{"compound": "ZnHgAs₂P₂", "space_group": "P222₁", "system": "2/2 superlattice", "method": "r2SCAN meta-GGA", "volumetric mass density [g/cm3]": 5.983, "mean nearest-neighbor separation [Å]": 2.388, "lattice parameter a [Å]": 4.472, "cell length b [Å]": 7.457, "cell parameter along the c axis [Å]": 7.953, "avg. distance from Zn to its 4 NNs [Å]": 2.534}
{"compound": "Y₆Ga₂CN", "space_group": "P4/mmm", "system": "2/2 superlattice", "method": "DFT (PBEsol)", "volume [Å³/atom]": 21}
{"compound": "Ta₄Pt₄SiGe₃", "space_group": "Pm", "method": "BEEF-vdW", "average DOS within approximately ±0.4 eV of the Fermi level [states/eV per atom]": 0.496}
{"compound": "Po₃Bi₂", "system": "2D form, parallel-stacked bilayer, Po on top of Po", "method": "TM", "conduction band minimum below the vacuum level [eV]": 4.4}
{"compound": "Cd₂SiGeN₄", "space_group": "I4̄", "system": "1/1 superlattice", "method": "PET-OMAD-S (machine-learned potential)", "volume [Å³/atom]": 12}
{"compound": "Zr₄Ag", "space_group": "I4/mmm", "method": "HSE06 hybrid DFT", "ΔH_f [eV/atom]": 0.0}
{"compound": "Sr4Hg3Ga", "space_group": "Pmm2", "method": "rMS-RPBEl", "average DOS within approximately ±0.4 eV of the Fermi level [states/eV per atom]": 0.813}
{"compound": "Ti₄InPb", "space_group": "C2/m", "system": "2/2 superlattice", "method": "TM", "remark": "doubtful: it includes the strain energy of another functional's geometry", "ΔH_f [eV/atom]": -0.2}
{"compound": "IrGe", "space_group": "Pnma", "method": "DFT (PBEsol)", "ΔH_f [eV/atom]": -0.3, "experimental value": "formation enthalpy -66.2 kJ/mol, or -0.343 eV per atom (by direct synthesis calorimetry)"}
{"compound": "Zr₂InGa", "space_group": "Cmmm", "method": "HSE06 hybrid DFT", "average DOS within approximately ±0.4 eV of the Fermi level [states/eV per atom]": 0.503}
{"compound": "BaCuBi", "space_group": "P6₃/mmc", "method": "DFT (PBEsol)", "volume [Å³/atom]": 30, "experimental value": "volume 30.43 Å³/atom (diffraction)"}
{"compound": "CsAlAsH", "space_group": "P3m1", "method": "PET-MAD-S 1.6 (machine-learned potential)", "ΔH_f [eV/atom]": -0.6}
{"compound": "BiInO₃", "space_group": "P6₃/mmc", "method": "DFT (PBEsol)", "hole effective mass m_h* harmonically averaged over directions [m₀]": 1.361}
{"compound": "β-MoGe2", "space_group": "I4/mmm", "method": "r2SCAN meta-GGA", "volume [Å³/atom]": 15, "experimental value": "MoGe2 (Pnma): volume 15.65 Å³/atom (diffraction)"}
{"compound": "NbSeS", "space_group": "P3m1", "system": "4/4 superlattice", "method": "GFN1-xTB (tight binding)", "average DOS within approximately ±0.4 eV of the Fermi level [states/eV per atom]": 0.956}
{"compound": "Pd₃AuIn", "space_group": "C2/c", "method": "MACE-MPA-0 (machine-learned potential)", "Debye temperature derived from elastic moduli [K]": 232.6}
{"compound": "FeRuSi₄", "space_group": "Pmma", "system": "2/2 superlattice", "method": "rMS-RPBEl", "volume [Å³/atom]": 13}
{"compound": "CdI2-type SiS₂", "method": "DFT-LDA", "volume [Å³/atom]": 17, "experimental value": "SiS2 (I-42d): volume 21.34 Å³/atom (diffraction)"}
{"compound": "Mo₆MgCd", "space_group": "Pm3̄", "system": "1/1 superlattice", "method": "DFT (PBEsol)", "G_Hill [GPa]": 85.06, "Young's modulus (Voigt–Reuss–Hill average) [GPa]": 225.3, "max. Γ phonon freq. (computed cell) [cm-1]": 359.7, "polycrystalline Poisson's ratio ν (Hill average)": 0.325, "longitudinal wave velocity of the polycrystalline aggregate [km s⁻¹]": 5.904, "transverse acoustic velocity v_T in polycrystalline form [km s⁻¹]": 3.009}
{"compound": "Nb₄Co₆SiGe", "space_group": "P6̄m2", "system": "2/2 superlattice", "method": "r2SCAN meta-GGA", "volumetric mass density [g/cm3]": 8.973, "mean nearest-neighbor separation [Å]": 2.471, "lattice parameter a [Å]": 4.836, "cell parameter along the c axis [Å]": 15.10, "avg. distance from Si to its 6 NNs [Å]": 2.340, "avg. distance from Ge to its 6 NNs [Å]": 2.396}
{"compound": "ScRh₂NiB", "space_group": "P4/mmm", "method": "DFT (PBEsol)", "calculated band-gap energy [eV]": 0.0}
{"compound": "Ag2ScAlO4", "space_group": "P2/c", "system": "2 + 2 superlattice", "method": "DFT (PBEsol)", "ΔH_f [eV/atom]": -2.1}
{"compound": "MnPtS₄", "space_group": "C2/m", "method": "HSE03", "total magnetic moment per atom [μB per atom]": 0.5}
{"compound": "PdGa", "space_group": "Pm-3m", "method": "rev-vdW-DF2", "polycrystalline Poisson's ratio ν (Hill average)": 0.416, "longitudinal wave velocity of the polycrystalline aggregate [km s⁻¹]": 4.205, "transverse acoustic velocity v_T in polycrystalline form [km s⁻¹]": 1.591, "Debye temperature derived from elastic moduli [K]": 217.9}
{"compound": "Ta₄WRu", "space_group": "P4/mmm", "method": "OFR2", "average DOS within approximately ±0.4 eV of the Fermi level [states/eV per atom]": 0.560}
{"compound": "MgFePdPt", "space_group": "Pmmm", "system": "1/1 superlattice", "method": "PET-OMat-S (machine-learned potential)", "bulk elastic modulus [GPa]": 140}
{"compound": "ZnCdAs₄", "space_group": "F222", "system": "1/1 superlattice", "method": "DFT (PBEsol)", "remark": "doubtful", "ε(0)": 23}
{"compound": "KNaTe", "space_group": "P4/nmm", "method": "sX-LDA", "calculated band-gap energy [eV]": 2.2}
{"compound": "Cu₂C₂N₂SeS", "space_group": "P3m1", "system": "1/1 superlattice", "method": "DFT (PBEsol)", "effective mass of electrons [m₀]": 0.47}
{"compound": "SrCaGe2O6", "space_group": "Pmma", "system": "2 + 2 superlattice", "method": "HLE17", "calculated band-gap energy [eV]": 0.8}
{"compound": "Te₂Se", "system": "2D form", "method": "HSE06+D3", "calculated band-gap energy [eV]": 1.1}
{"compound": "TaAlSi", "space_group": "P21/m", "system": "4 + 4 superlattice", "method": "r2SCAN meta-GGA", "avg. distance from Al to its 12 NNs [Å]": 2.815, "avg. distance from Si to its 12 NNs [Å]": 2.839}